Computed values

body-centered cubic tantalum, uniaxially strained by +2% along [001] by HISS+SOC → calculated electronic band gap 0.0 eV [observed: unstrained Ta (Im-3m): band gap 0 eV (a metal, no gap)]
Sr₂ZnO₂Cl₂ (C2/m, no. 12) by DD-r²SCANH → calculated electronic band gap 7.0 eV [observed: Sr2ZnO2Cl2 (I4/mmm): band gap 3.66 eV (powder, 295 K, diffuse reflectance)]
Rb2AcLaSe4 (P2/m), on the lattice of K2AcLaSe4 by DFT-HSE06 → calculated electronic band gap 3.1 eV
Sc2SiTe (R-3m), -1% biaxial strain in the (10-10) plane by HSE03+SOC → calculated electronic band gap 0.0 eV
chalcopyrite copper aluminum ditelluride, -3% (100) biaxial strain by DFT-HSE06 → calculated electronic band gap 2.2 eV [observed: unstrained CuAlTe2 (I-42d): band gap 2.18 eV (single crystal, 80 K, absorption edge from transmission and reflection)]
Rb₂HfBr₆ (Fm3̄m, no. 225), using the Rb₂HfCl₆ cell parameters by DFT-PBEsol → calculated electronic band gap 2.8 eV
LaRu₂SiAs (I4mm, no. 107), under 6 GPa by HISS+SOC → calculated electronic band gap 0.0 eV
OsRuFe2P8 (C2/m), +2% uniaxial strain along [001] by r²SCAN0 → calculated electronic band gap 2.4 eV
stibnite-type bismuth sulfide by r²SCAN+D3(BJ) → calculated electronic band gap 1.6 eV [observed: band gap 1.3 eV (direct)]
LuSi₂TaO₈ (I4̄m2, no. 119) by LAK → calculated electronic band gap 4.1 eV
Ca₂SSe (P4̄m2, no. 115) by DD-RSH-CAM → calculated electronic band gap 4.9 eV
Ti2Ni5Pd (C222) by DFT (LDA) → calculated electronic band gap 0.0 eV
Na2PdH6 (Fm-3m), +2% uniaxial strain along [001] by MS0 → calculated electronic band gap 3.5 eV
B3P2Sb (P3m1) by GW (G₀W₀@HSE06) → calculated electronic band gap 0.8 eV
beta-cristobalite-type germanium dioxide (I4̄2d, no. 122), +2% (001) biaxial strain by DFT-r2SCAN → calculated electronic band gap 4.4 eV [observed: unstrained GeO2 (rutile, P42/mnm): band gap 4.68 eV (10 K, optical absorption)]
Hg₃ZnSeTe₃ (Pmm2, no. 25), +0.8% (001) biaxial strain by HISS → calculated electronic band gap 0.7 eV